NiTa3S6 [P6322] was studied in DFT (r2SCAN), where its volume equals 17.3 Å³/atom.

Within HSE06+D3, Na2PbHg3Cl12 [C2/m] is found to have a volume of 26.6 Å³/atom.

Within DFT (r2SCAN), ErCoGe2 [Cmcm] is found to have a volume of 17.1 Å³/atom.

TiTa3Cu2 [P4mm] was studied in DFT (r2SCAN), where its volume equals 15.7 Å³/atom.

Within r2SCAN+rVV10, NaGaIBr [Cmcm] is found to have a volume of 29.6 Å³/atom.

Within DFT-PBE, CsNi3Sn5 [P6/mmm] is found to have a volume of 27.0 Å³/atom.

Within DFT-PBEsol, Mg2Zn5Ge4TeO18 [P3] is found to have a volume of 10.1 Å³/atom.

Within r2SCAN+rVV10, LiIrBi [P4/nmm] is found to have a volume of 18.9 Å³/atom.

Na4Mg3Sb2O10 [C2] was studied in DFT (r2SCAN), where its volume equals 11.7 Å³/atom.

Nb2Mo3O13Cl2 [Pm] was studied in r2SCAN+rVV10, where its volume equals 15.3 Å³/atom.

Within r2SCAN+rVV10, LiPbBr3 [R3c] is found to have a volume of 28.7 Å³/atom.

Sr3SnSe4 [Pmm2] was studied in DFT (r2SCAN), where its volume equals 30.4 Å³/atom.

Within DFT (r2SCAN), Pd3As2Se2 [P-3m1] is found to have a volume of 18.7 Å³/atom.

CsLiIr4Ge4 [P4/mmm] was studied in DFT-PBE, where its volume equals 21.5 Å³/atom.

Within DFT (r2SCAN), Ni4As5 [P-6m2] is found to have a volume of 15.3 Å³/atom.

Within DFT (r2SCAN), barium pyroarsenate [Pnma] is found to have a volume of 17.9 Å³/atom.

Within DFT-PBEsol, LaIr4B4 [P4_2/n] is found to have a volume of 12.9 Å³/atom. Experimentally, LaIr4B4 (P42/n) has a volume of 12.99 Å³/atom (diffraction).

Within DFT-PBEsol, PdPtZn2 [P4/mmm] is found to have a volume of 13.8 Å³/atom.

Within DFT (r2SCAN), lithium magnesium germanate [P2_1/c] is found to have a volume of 11.1 Å³/atom.

SnSiO3 [R-3] was studied in r2SCAN+rVV10, where its volume equals 13.3 Å³/atom.

Within r2SCAN+D4, ZrNCl [R-3m] is found to have a volume of 17.5 Å³/atom. Experiment gives it a volume of 17.29 Å³/atom (diffraction).

Within r2SCAN+rVV10, Ta2NbBi [I4/mmm] is found to have a volume of 22.0 Å³/atom.

LaCu2P2 [P4/nmm] was studied in DFT (r2SCAN), where its volume equals 16.8 Å³/atom.

Within DFT (r2SCAN), Ba2Th3Ge4 [P-3m1] is found to have a volume of 35.3 Å³/atom.

Within DFT (r2SCAN), PrOs2B2 [Fddd] is found to have a volume of 15.2 Å³/atom.

Within DFT (r2SCAN), YScS3 [Pnma] is found to have a volume of 21.3 Å³/atom.

Within DFT (r2SCAN), Li2SrIr [R-3m] is found to have a volume of 19.8 Å³/atom.

PuNiSi3 [P2/m] was studied in DFT (r2SCAN), where its volume equals 16.5 Å³/atom.

Within r2SCAN+rVV10, thorium monotelluride [Fm-3m] is found to have a volume of 31.2 Å³/atom. Experimentally, ThTe (Pm-3m) has a volume of 28.02 Å³/atom (diffraction).

NdNiSb [P6_3/mmc] was studied in DFT (r2SCAN), where its volume equals 22.7 Å³/atom.

Within DFT (r2SCAN), Ca4P6N12Se [I-43m] is found to have a volume of 14.3 Å³/atom.

LiOH [P213] was studied in DFT (r2SCAN), where its volume equals 7.7 Å³/atom. Experiment gives LiOH (P4/nmm) a volume of 9.08 Å³/atom (diffraction).